We ran r2SCAN on ErTmO2S [P3m1] and found that its cell volume per atom is 16 A^3/atom.
When α-Bi5O7I is calculated with r2SCAN+rVV10, the cell volume per atom is 19 A^3/atom. In experiments on it, the volume is 19.24 Å³/atom (diffraction).
We ran r2SCAN on Sr2Al3Ge [R-3m] and found that its cell volume per atom is 23 A^3/atom.
When LaSnF5 [C2/c] is calculated with r2SCAN, the cell volume per atom is 21 A^3/atom.
When CaNi4Ga6 [P-6m2] is calculated with r2SCAN, the cell volume per atom is 15 A^3/atom.
When AcBiV2O8 [I-4m2] is calculated with r2SCAN, the cell volume per atom is 15 A^3/atom.
When Cs4NaHg3F12 [Im-3m] is calculated with r2SCAN, the cell volume per atom is 19 A^3/atom.
We ran r2SCAN+rVV10 on Y4SiTeSe2 [P2/m] and found that its cell volume per atom is 25 A^3/atom.
We ran r2SCAN+rVV10 on Pb2NpS4 [Pbam] and found that its cell volume per atom is 26 A^3/atom.
We ran r2SCAN on MgSnP14 [Pnma] and found that its cell volume per atom is 22 A^3/atom.
When MgMnI4 [C2/m] is calculated with r2SCAN+U+rVV10, the cell volume per atom is 34 A^3/atom.
When Cu2O2F [C2/c] is calculated with r2SCAN, the cell volume per atom is 11 A^3/atom.
We ran r2SCAN on YMgAl3 [Cmcm] and found that its cell volume per atom is 21 A^3/atom.
We ran r2SCAN+rVV10 on Rb2TmYTe4 [P2/m] and found that its cell volume per atom is 36 A^3/atom.
We ran r2SCAN+rVV10 on RbGdCl4 [P2/c] and found that its cell volume per atom is 32 A^3/atom.
When CsCl-type CeHg [Pm-3m] is calculated with r2SCAN, the cell volume per atom is 29 A^3/atom. In the lab, it shows a volume of 27.61 Å³/atom (diffraction).
When RaCa6O(PO4)4 [R-3m] is calculated with r2SCAN, the cell volume per atom is 13 A^3/atom.
We ran r2SCAN+rVV10 on Fr3Ca2I2Br5 [I4/mmm] and found that its cell volume per atom is 41 A^3/atom.
When SrSc2Pt3 [P4/mmm] is calculated with r2SCAN, the cell volume per atom is 20 A^3/atom.
When Ni15AlGe4 [P4/mmm] is calculated with r2SCAN, the cell volume per atom is 11 A^3/atom.
We ran r2SCAN+U on Sr10Co2Fe3Mo5O30 [P-1] and found that its cell volume per atom is 12 A^3/atom.
We ran r2SCAN+rVV10 on RbAgPo [P63/mmc] and found that its cell volume per atom is 36 A^3/atom.
When Y2NiCu3Ga4 [P-4m2] is calculated with r2SCAN, the cell volume per atom is 17 A^3/atom.
We ran r2SCAN+U on La8Cu7O19 [C2/c] and found that its cell volume per atom is 13 A^3/atom.
We ran r2SCAN+U on MgFeSi4O10 [P4/ncc] and found that its cell volume per atom is 12 A^3/atom.
We ran r2SCAN on La5AuGe2 [I4/mcm] and found that its cell volume per atom is 29 A^3/atom.
We ran r2SCAN+rVV10 on Sr2MnInTe5 [Cmc21] and found that its cell volume per atom is 33 A^3/atom.
When Cs3Tm11Te18 [C2/m] is calculated with r2SCAN+rVV10, the cell volume per atom is 36 A^3/atom.
When Cr(NH3)2F3 [C2/m] is calculated with r2SCAN+U+rVV10, the cell volume per atom is 8 A^3/atom.
We ran r2SCAN on FrLiSnF6 [P312] and found that its cell volume per atom is 19 A^3/atom.
We ran r2SCAN on YPtZn2Ga [Imm2] and found that its cell volume per atom is 18 A^3/atom.
When Sc8Ga2Al [Immm] is calculated with r2SCAN, the cell volume per atom is 22 A^3/atom.